crystal & space group & functional & volume per atom [Å^3/atom] & expt. \\
\hline
TaNb6Al & Pm-3 & r²SCAN & 17.9 & - \\
C₂H₅Cl & P2₁/c, #14 & r²SCAN+rVV10 & 10.0 & volume = 10.85 Å³/atom (100 K, diffraction) \\
Sc₂At₂Cl & C2/m, #12 & r²SCAN+rVV10 & 32.8 & - \\
lanthanum gallium antimonide (La₃GaSb) & P2₁/m, #11 & r²SCAN+rVV10 & 31.9 & - \\
intermetallic SrPd₄In₂Ga & R3̄m, #166 & r²SCAN & 20.0 & - \\
lanthanum lead carbide (La₆Pb₂C) & Fm3̄m, #225 & r²SCAN & 30.6 & - \\
silver palladium chloride (Ag₃PdCl₈) & R3̄m, #166 & r²SCAN+rVV10 & 24.0 & - \\
rubidium palladium bromide (Rb₂PdBr₄) & P4/mmm, #123 & r²SCAN+rVV10 & 35.9 & - \\